Calculated properties

Task: estimate the HSE06 result for Ta₂CO (space group P4/mmm) (keeping the Zr₂CO lattice).
Answer: theoretical band gap 0.00 eV

Task: estimate the DD-RSH-CAM result for CdNa₂GeSeS₃ (space group Cm).
Answer: theoretical band gap 3.65 eV

Task: estimate the rev-vdW-DF2 result for Mg₂C₃ (space group C2/m).
Answer: theoretical band gap 1.71 eV

Task: estimate the r²SCAN result for SnPbSSe (space group P2/m) ((010)-plane biaxial strain: +1.6%).
Answer: theoretical band gap 0.00 eV

Q: What does PBEsol give for CuIn₂Au₂Sb (space group R3m)?
A: The theoretical band gap is 0.00 eV.

Q: What does HSE12s give for InCsC₂S₆ (space group R3̄)?
A: The theoretical band gap is 1.64 eV.

Task: estimate the HSE06 result for InCu₂LaO₄ (space group P3̄m1).
Answer: theoretical band gap 1.61 eV

Task: estimate the HSE06 result for Sc₂KF₇ (space group Cmmm).
Answer: theoretical band gap 8.34 eV

Q: What does sX-LDA give for KSbTe₂ (space group P4mm)?
A: The theoretical band gap is 0.29 eV.

Q: What does LDA give for AgZn₄Y (space group F4̄3m) (keeping the YPd₄Ag lattice)?
A: The theoretical band gap is 0.00 eV.

Task: estimate the HISS+SOC result for ZrOSe (space group P4/nmm) (keeping the ZrOS lattice).
Answer: theoretical band gap 1.11 eV

Q: What does GW (G0W0 from HSE06) give for ordered Mg₀.₂₅Zn₀.₇₅S (space group P4̄m2)?
A: The theoretical band gap is 4.23 eV.
Measurements on Mg0.25Zn0.75S (alloy, P63mc) find a band gap of 3.95 eV (film, 300 K, optical transmission).